Calculated properties

tetragonal ZnCd2Se3 (I-4m2); SevenNet-l3i5 (machine-learned potential); bulk modulus B: 48 GPa
Al4PAs3 (Pmm2); DFT (PBE); bulk modulus B: 71 GPa
cubic GaBi3Br3 (Pm-3m); PET-OMat-S (machine-learned potential); bulk modulus B: 36 GPa
monoclinic Ni2TaTiSi4 (P2/m); MACE-MPA-0 (machine-learned potential); bulk modulus B: 163 GPa
tetragonal Ru4NbTaTi2 (P4/mmm); DFT (PBEsol); bulk modulus B: 250 GPa
tetragonal SnPbBa2O6 (P4/mmm); MACE-MPA-0 (machine-learned potential); bulk modulus B: 117 GPa
orthorhombic GePN3 (Amm2); MACE-MPA-0 (machine-learned potential); bulk modulus B: 173 GPa
fcc Ir (Fm-3m); DFT (PBE); bulk modulus B: 353 GPa; vs lab value: bulk modulus 355 GPa (fcc)
rock-salt hafnium nitride; DFT (PBEsol) (remark: doubtful); bulk modulus B: 286 GPa; vs lab value: bulk modulus 260 GPa
tetragonal NiCo2Fe2 (I4mm); MACE-MPA-0 (machine-learned potential); bulk modulus B: 151 GPa
orthorhombic Sn2CuAg (Pmma); SevenNet-l3i5 (machine-learned potential); bulk modulus B: 63 GPa
cubic PtRu3 (Pm-3m), at the lattice parameters of Fe3Pt; DFT (PBEsol); bulk modulus B: 540 GPa
CsCl-type rhodium aluminide; DFT (LDA); bulk modulus B: 222 GPa
CdHgSSe (P3m1); Stillinger-Weber (force field); bulk modulus B: 57 GPa
monoclinic WMoB8 (C2/m); PET-MAD-S 1.6 (machine-learned potential); bulk modulus B: 292 GPa
cubic tungsten trioxide (Pm-3m); DFT (PBEsol); bulk modulus B: 247 GPa; vs lab value: WO3 (P21/c): bulk modulus 27 GPa
Janus SnSSe (P3m1); PET-MAD-S 1.6+D3(BJ) (machine-learned potential); bulk modulus B: 38 GPa
zinc-blende GaP (F-43m); DFT (PBEsol); bulk modulus B: 85 GPa; vs lab value: bulk modulus 88.8 GPa
tetragonal ZnCoFe2 (P4/mmm); PET-OMat-S (machine-learned potential); bulk modulus B: 141 GPa
ScGaO3 (R3c), on the lattice of ScAlO3; DFT (PBEsol); bulk modulus B: 258 GPa
cubic ruthenium (Fm-3m); DFT (PBEsol); bulk modulus B: 338 GPa; vs lab value: Ru (P63/mmc): bulk modulus 320.8 GPa (300 K)
bcc molybdenum; SevenNet-0 (machine-learned potential); bulk modulus B: 252 GPa; vs lab value: bulk modulus 262.6 GPa (298 K, ultrasonic pulse superposition)
NbW3S7Se (P3m1); GFN1-xTB (tight binding); bulk modulus B: 59 GPa
trigonal Ru2ZrN3 (P-3m1); PET-OMat-S (machine-learned potential); bulk modulus B: 290 GPa
Rb4SnS4 (P-43m), on the lattice of Cs4SnS4; PET-MAD-S 1.6 (machine-learned potential); bulk modulus B: 6 GPa
BaGeO2S (P4/mmm); MACE-MPA-0 (machine-learned potential); bulk modulus B: 97 GPa
rhombohedral ZnHg4Se5 (R3m); PET-MAD-S 1.6 (machine-learned potential); bulk modulus B: 48 GPa
tetragonal In2TlP3 (I-4m2); DFT (LDA); bulk modulus B: 66 GPa
trigonal Ga3P2As (P3m1), at the lattice parameters of In3P2As; DFT (PBE); bulk modulus B: 18 GPa
Ga3Al3Sb2N4 (Cm); PET-OMat-S (machine-learned potential); bulk modulus B: 111 GPa
hexagonal Sn2InAg (P-6m2); MACE-MPA-0 (machine-learned potential); bulk modulus B: 42 GPa
GdGa2AlO6 (Cm); SevenNet-l3i5 (machine-learned potential); bulk modulus B: 126 GPa